- rocksalt lanthanum monotelluride, (110) surface, 6.8 Å film: rVV10 computed energy gap 0.00 eV; vs expt.: bulk LaTe (NaCl type, Fm-3m): band gap 0 eV (a metal, no gap)
- LaNi2Ge2 (I4/mmm), (100) surface, 8.3 Å film: PBEsol work function 3.98 eV
- MoCo (P4/mmm, #123), (101) surface, 12.8 Å film: r²SCAN electronic DOS in a window of about ±0.2 eV centered on the Fermi energy 0.897 states/eV per atom
- Cd4SeTe3 (Cm), (010) surface, 9.2 Å film: PBE electron affinity 4.01 eV
- Pb4SSeTe2 (R3m, #160), substitutional As on the S site, 1 in 4: PBE (remark: doubtful: it includes the strain energy of another functional's geometry) substitutional energy 1.47 eV
- W2MoSi6 (C222, #21), (001) surface, 19.8 Å film: r2SCAN+rVV10 surface formation energy 2.38 J m-2
- Mo4S5Te3 (P3m1), Ta substituting for Mo (site 4 of 4), 1 in 16: r2SCAN+D3(BJ) computed HOMO-LUMO energy gap ΔE_HL 0.000 eV
- MnAs (manganese arsenide) (Pnma, #62): r²SCAN magnetic moment per atom 1.10 μ_B/atom; vs expt.: MnAs (phase not stated): saturation moment per atom 1.7 μB (saturation moment at 0 K)
- ordered Ga0.2Al0.8Sb (Imm2, #44): PBEsol hole eff. mass (directional harmonic avg.) 0.145 mₑ
- CrWB2 (Amm2, #38), (010) surface, 7.6 Å film: LDA (remark: doubtful) electronic DOS in a window of about ±0.2 eV centered on the Fermi energy 0.720 states/eV per atom
- Ga2CO (R3m, #160), substitutional F on the O site, 1 in 7: PBEsol substitutional energy 0.81 eV
- MgAlB4 (Immm), (100) surface, 4.6 Å film: r²SCAN electronic DOS in a window of about ±0.2 eV centered on the Fermi energy 0.338 states/eV per atom
- EuTe (Fm-3m), (001) surface, 6.4 Å film: PBEsol surface formation energy 0.40 J m-2
- MgSnAs2, (11-20)-cut slab, about 9 Å thick (on the ordered crystal's own axes), with Bi for the outermost As: PBE electron affinity 4.34 eV
- GeTiO4 (P-421m), Nb substituting for Ti, 1 in 4: AM05 (remark: doubtful: it includes the strain energy of another functional's geometry) substitutional energy 1.83 eV
- Pb2Mg4I11Br (Pm, #6): PBE+D3(BJ) computed energy gap 2.43 eV
- ordered Zn0.5Cd0.5Se (R3m, #160), (11-20) surface, 8.3 Å film: LDA (remark: doubtful: it includes the strain energy of another functional's geometry) surface formation energy 0.42 J m-2
- InGaPAs (R3m), (11-20) surface, 8.3 Å film: PBE valence band maximum below the vacuum level 5.12 eV
- ilmenite-type magnesium metastannate, substitutional Cu on the Mg site, 1 in 8: HSE06 (remark: doubtful) computed maximum bandgap in the neighbourhood of the Fermi energy 3.204 eV; vs expt.: MgSnO3 (phase not stated): optical gap 3.38 eV (film, direct allowed, spray-deposited from 1:1 Mg:Sn solution, annealed at 500 C, Tauc plot)
- LiZnPS4 (I-4), (100) surface, 14.3 Å film: HSE06@PBE valence band maximum below the vacuum level 7.02 eV
- TaMo (Cmmm, #65), (010) surface, 11.5 Å film: PBEsol work function 4.75 eV
- Bi2O2S (bismuth oxysulfide) (P-3m1, #164), neutral Bi vacancy, 30-atom cell, from the pure elements: PBE+D3(BJ) defect formation enthalpy ΔH_f 5.14 eV
- FeCoPtNi (P4mm, #99): LDA Debye temperature from elastic constants 440.2 K
- GaAlAs2 (Pmn21): PBE lattice parameter a 4.071 Å, b 8.140 Å, unit cell dimension c 5.741 Å, D_calc 4.303 g/cm³, avg. NN distance r_NN 2.486 Å, mean bond length at the Al site for 4-fold coordination 2.484 Å
- As2Te3 (arsenic tritelluride) (C2/m, #12), 2D sheet, 3 layers: PBE+D3(BJ) avg. NN distance r_NN 2.744 Å, separation of the outermost nuclei along the surface normal 20.25 Å, average interlayer spacing 7.016 Å
- GaCo, (110)-cut slab, about 12 Å thick, with Ti for the outermost Ga: revPBE work function 4.08 eV
- InAlCO (P3m1, #156), (11-20) surface, 3.4 Å film: MACE-MPA-0 (machine-learned potential) surface formation energy 0.83 J m-2
- Li2GaAlO4 (C2/m): PBEsol electron band mass 0.48 mₑ
- wurtzite boron phosphide: HSE06 computed direct band gap 3.657 eV; vs expt.: BP (F-43m): smallest direct gap 4.25 eV (film, photo- and electroreflectance)
- In8Ga4PNSb10 (P3m1, #156): PBEsol (remark: doubtful: the cell and its end members may not have kept one structure) mixing energy relative to In4Ga2PSb5 and In4Ga2NSb5 in the P3m1 structure 1.707 meV atom⁻¹
- ScAlN2 (Pmmn): LDA Γ-point frequency of the computational cell's topmost phonon branch 698.0 cm-1
- PdNi4 (C2/m, #12), (001) surface, 10.6 Å film: PBEsol electronic DOS in a window of about ±0.2 eV centered on the Fermi energy 1.747 states/eV per atom, spin polarization near E_F -79.71 %, largest atomic spin magnetic moment 0.771 Bohr magnetons